Simulation summary

When Hg2Mg3S3Te2 (I-4m2) is calculated with DFT-HSE06, the volume is 28 Å³/atom.

We ran DFT-HSE06 on Nb4TiC4 (I4/m) (under uniaxial strain of +2% in the [110] direction, other dimensions fixed) and found that its density of states within about 0.2 eV of the Fermi level is 0.368 states/eV per atom.

We ran DFT (LDA) on MoWSe4 (Cmm2) and found that its calculated band gap is 0.9 eV. As measured, Mo0.5W0.5Se2 (monolayer, P63/mmc) has an optical gap of 1.65 eV (monolayer, 12 K, photoluminescence).

When Sc2TaNbO8 (Pnc2) (+2.4% biaxial strain in the (001) plane) is calculated with DFT-r2SCAN, the lattice constant a is 5.149 Å, the lattice constant b is 4.643 Å, the lattice constant c is 11.96 Å, the density is 5.711 g/cm³, the mean distance to the nearest neighbour is 1.983 Å and the shortest distance from Nb to its first shell of neighbours is 1.892 Å.

We ran SOGGA on In3Pt2 (P-3m1) (under uniaxial strain of -3% in the [11-20] direction, other dimensions fixed) and found that its calculated band gap is 0.0 eV.

When Ge2H12B2N2 (P21/c) is calculated with rVV10, the calculated smallest direct gap is 3.823 eV.

We ran DFT-HSE06 on Mn4P3 (C2/m) and found that its net magnetic moment is 1.9 μB/atom.

We ran DFT-r2SCAN on TaNi4Al5 (P4/mmm) and found that its lattice constant a is 2.866 Å, its lattice constant c is 15.41 Å, its density is 7.224 g/cm³ and its mean distance to the nearest neighbour is 2.511 Å.

We ran r2SCAN0 on Bi4Te2S (R-3m) and found that its calculated band gap is 0.0 eV.

When CdMgSn4Pb2Te8 (Fmmm) is calculated with DFT-r2SCAN, the volume is 32 Å³/atom.

We ran DFT-PBEsol on Co6TiSi5 (Cmmm) and found that its formation energy is -0.6 eV/atom.

When SnLa3O2 (I4/mmm) is calculated with DFT-r2SCAN, the volume is 24 Å³/atom.